## MnTiF$_{6}$ (space group Fm$\bar{3}$m), uniaxially strained by -2% along [111]
LAK results
magnetization M: 0.62 μB/atom

## In2Al5P7 (space group I-4m2)
GGA-PBEsol results
cell volume per atom: 21.7 Å3/atom

## Sr$_{2}$AuBi (space group Fm$\bar{3}$m)
GGA-PBEsol results
computed band gap: 0.33 eV

## Ca$_{2}$LaTaO$_{6}$ (space group P2$_{1}$/c)
r²SCAN results
hole conductivity effective mass (directional harmonic mean): 3.144 m_e

## Sn$_{4}$STe$_{3}$ (space group C2/m)
LC-ωPBE results
computed band gap: 3.25 eV

## LaIn$_{2}$Al$_{2}$ (space group I4/mmm)
HSE results
DOS near E$_{F}$ (about ±0.2 eV): 0.478 states/eV per atom

## AlIn2Se2P2 (space group C2/m)
GGA-PBEsol results
DOS near E$_{F}$ (about ±0.2 eV): 0.433 states/eV per atom

## Sm2YZn (space group P4mm), keeping the MgSm2Y lattice
HISS results
magnetization M: 3.52 μB/atom

## NbRh$_{5}$ (space group Cmmm)
r2SCAN+SOC results
computed band gap: 0.00 eV

## Y$_{6}$SbAs$_{3}$Se$_{2}$ (space group C2)
GGA-PBEsol results
formation energy from the elements: -1.66 eV atom⁻¹

## CsK$_{4}$CuO$_{2}$Se (space group P4/mmm), uniaxially strained by +0.75% along [001]
LDA+U results
computed minimum direct band gap: 1.451 eV

## SnGe2SiO8 (space group Cmmm)
GGA-PBEsol results
formation energy from the elements: -1.95 eV atom⁻¹

## AgCuCdSiSe$_{4}$ (space group I$\bar{4}$)
SevenNet-0 (machine-learned potential) results
B$_{0}$: 53 GPa

## CaInAlGe$_{2}$ (space group P3m1)
HISS results
lowest Γ-point phonon frequency excluding acoustic modes (imaginary reported as negative): 65.89 cm-1

## Lu$_{5}$YO$_{9}$ (space group P3m1)
r²SCAN results
lowest Γ-point phonon frequency excluding acoustic modes (imaginary reported as negative): 49.47 cm-1
direction-averaged lattice contribution to the thermal conductivity at 300 K: 3.254 W/(m K)
basal-plane (⊥ c) lattice thermal conductivity at T = 300 K: 3.514 W/(m K)
c-axis lattice thermal conductivity at 300 K: 2.734 W/(m K)
isotropic average of the lattice thermal conductivity tensor at 300 K in the absence of isotopic disorder: 3.256 W/(m K)

## La3Bi2Se (space group Immm)
r²SCAN results
DOS near E$_{F}$ (about ±0.2 eV): 0.369 states/eV per atom

## pyroxene-type BiGaO$_{3}$, uniaxially strained by -2.4% along [001]
r²SCAN results
cell volume per atom: 13.8 Å3/atom

## Hf2S3Se (space group Pm), -1.5% biaxial strain in the (100) plane
CAM-B3LYP results
computed minimum direct band gap: 4.141 eV

## Cd$_{2}$PbS$_{2}$Te (space group Imm2)
HSE results
mass per unit volume: 5.628 g/cm³
average nearest-neighbour interatomic distance: 2.655 Å
lattice parameter a: 4.303 Å
unit-cell edge length b: 14.86 Å
lattice constant c: 5.755 Å
average nearest-neighbor distance at the 4-coordinate Pb site: 2.989 Å

## RuRhSn$_{4}$ (space group I422)
HSE results
cell volume per atom: 19.3 Å3/atom

## alpha-GeSe (space group Pnma), -1.5% biaxial strain in the (001) plane, other dimensions held
r2SCAN+rVV10 results
remark: without LO-TO splitting
highest Γ-point phonon frequency: 238 cm-1
expt.: unstrained GeSe (gamma, hexagonal layered, P63mc): highest zone-centre phonon = 269 cm⁻¹ (Raman spectroscopy)

## low-pressure Mg$_{3}$BN$_{3}$, (11$\bar{2}$0) in-plane biaxial strain of +0.5%
r2SCAN+rVV10 results
computed band gap: 1.81 eV

## EuAgSeF (space group P4/nmm), uniaxially strained by +3% along [110]
r2SCAN+SOC results
magnetization M: 1.74 μB/atom

## CdHg2Zn3Se6 (space group Pmm2)
Stillinger-Weber (force field) results
cell volume per atom: 25.3 Å3/atom